First-principles data

crystal  space group  system  observed  theory  remark  result
SnBeLi<sub>2</sub>Se<sub>4</sub>  No. 82  -  -  r2SCAN+D3(BJ)  -  directionally averaged hole effective mass (harmonic mean) 0.538 m_0
PbZrBa<sub>2</sub>O<sub>6</sub>  No. 87  -  -  LDA  -  static ε<sub>r</sub> 28.7
LaCo2Ga5  Immm  -  -  r2SCAN+rVV10  -  calculated bandgap 0.00 eV
BeSnPAs  I212121  -  -  PET-OMAD-S (machine-learned potential)  -  average volume per atom 20.7 Å³/atom
Zr4SnGe  Imma  -  -  rSCAN  doubtful: it includes the strain energy of another functional's geometry  enthalpy of formation -0.60 eV atom⁻¹
CsYCdSe3  Cmcm  -  optical gap 2.54 eV (for light along the 11.1 Å axis, at an unstated temperature, by optical absorption, on a single crystal)  HSE06  -  calculated bandgap 3.10 eV
YC8  P6/mmm  -  -  N12-SX  -  calculated bandgap 0.00 eV
Sc<sub>2</sub>CuLiS<sub>4</sub>  No. 121  -  -  LDA  without LO-TO splitting  maximum zone-center phonon frequency (no LO-TO splitting) 371 1/cm
Sc5FeTe6  P-31m  -  -  PBEsol+SOC  -  magnetization M 0.22 μB/atom
MgGeP<sub>2</sub>O<sub>8</sub>  No. 12  +1% strain applied along the [001] axis  -  B3PW91  -  calculated minimum vertical band gap 5.888 eV
MgAgCl3  R-3  +4.5% biaxial strain in the (0001) plane, other dimensions held  -  r2SCAN+D3(BJ)-ATM  -  calculated bandgap 3.71 eV
Al<sub>4</sub>La  No. 139  -  -  PBEsol  -  C<sub>33</sub> 124.2 GPa; C<sub>44</sub> 29.27 GPa; ν<sub>H</sub> 0.323; longitudinal sound velocity v<sub>l</sub> (polycrystalline) 5.388 km/s; shear sound speed (polycrystalline) 2.758 km/s; Debye temperature (elastic) 334.7 K
CaLaPd2As2  P-3m1  -  -  OFR2  doubtful: it includes the strain energy of another functional's geometry  enthalpy of formation -1.17 eV atom⁻¹
Mg2CdSe2Te  Cmc21  -3% uniaxial strain along [100]  -  WC  -  energy relative to the unstrained structure 3.241 meV/atom; longitudinal stress in uniaxial tension (+) or compression (−) -1.183 GPa
AlIr<sub>2</sub>Sr<sub>2</sub>Si  No. 99  under biaxial strain of -3% in the (001) plane  -  SCAN  -  mean density of states in a window of roughly ±0.2 eV centred on E<sub>F</sub> 0.636 states/eV per atom; energy relative to the unstrained structure 25.68 meV/atom; average in-plane stress (σ<sub>xx</sub> + σ<sub>yy</sub>)/2 (tensile > 0) -5.155 GPa
In2O3  C2/m  -  In2O3 (cubic, Ia-3): band gap 2.8 eV  HSE06  -  calculated minimum vertical band gap 2.595 eV
ZnTe  No. 164  -  ZnTe (F-43m): band gap 2.3 eV (bulk)  evGW0@PBEsol  -  calculated bandgap 1.84 eV
AlGaTi  No. 129  in the unit cell of HfGaAl  -  r2SCAN-L  -  calculated bandgap 0.00 eV
Cd<sub>2</sub>Ca<sub>3</sub>SrO<sub>6</sub>  No. 5  -  -  PBEsol  -  compression modulus 117 GPa
ordered In<sub>0.75</sub>Ga<sub>0.25</sub>Sb  No. 6  -  -  PBEsol  -  enthalpy of formation -0.06 eV atom⁻¹
KFrF<sub>2</sub>  No. 166  -  -  r2SCAN  -  static ε<sub>r</sub> 7.9
ordered ZnBr<sub>0.5</sub>Cl<sub>1.5</sub>  No. 42  -  -  r2SCAN+D3(BJ)  -  density 3.503 g cm⁻³; ⟨d<sub>NN</sub>⟩ 2.299 Å; lattice constant a 7.417 Å; b-axis length 7.417 Å; lattice parameter c 21.86 Å; mean interatomic distance between chlorine and its 2 nearest neighbouring atoms 2.280 Å
rock-salt InAs  Fm-3m  -1% biaxial strain in the (001) plane  unstrained InAs (F-43m): highest zone-centre phonon 221.8 cm⁻¹ (polycrystal, 295 K, micro-Raman)  HSE06  without LO-TO splitting  maximum zone-center phonon frequency (no LO-TO splitting) 127 1/cm
InGeTe<sub>2</sub>  No. 166  -  -  PET-OMat-S (machine-learned potential)  without LO-TO splitting  maximum zone-center phonon frequency (no LO-TO splitting) 154 1/cm
InPd<sub>5</sub>  No. 10  -  -  PBEsol  doubtful: it relaxed to a cell whose proportions differ from the given one's by over 8%  mean density of states in a window of roughly ±0.4 eV centred on E<sub>F</sub> 0.881 states/eV per atom
ZnAgPdHf  No. 216  -  -  HSE06  -  mean density of states in a window of roughly ±0.2 eV centred on E<sub>F</sub> 0.522 states/eV per atom; mean magnitude of the group velocity on the Fermi surface 5.884 10⁵ m/s; Voigt–Reuss–Hill shear modulus 25.54 GPa; modulus of elasticity (Hill average) 72.09 GPa; C<sub>11</sub> 150.6 GPa; C<sub>12</sub> 127.9 GPa
Ge<sub>2</sub>Bi<sub>2</sub>S<sub>5</sub>  No. 164  -  -  HISS+SOC  -  calculated bandgap 0.77 eV
Al5As4Sb  I-4m2  -1% uniaxial strain along [001]  -  r2SCAN  -  avg. transverse strain ε<sub>T</sub> 0.328 %
AlB<sub>2</sub>N<sub>3</sub>  No. 8  uniaxial [100] strain of -3%, laterally clamped  -  HSE06  -  calculated bandgap 3.96 eV
Heusler InPd<sub>2</sub>Mn  -  under biaxial strain of -0.75% in the (001) plane  -  HSE06  -  average volume per atom 16.5 Å³/atom
TlKCs<sub>2</sub>F<sub>4</sub>  No. 8  -  -  r2SCAN-L  -  electron effective mass 0.83 m_0
CuSnAs  P63mc  -  -  LAK  doubtful: it includes the strain energy of another functional's geometry  enthalpy of formation 0.15 eV atom⁻¹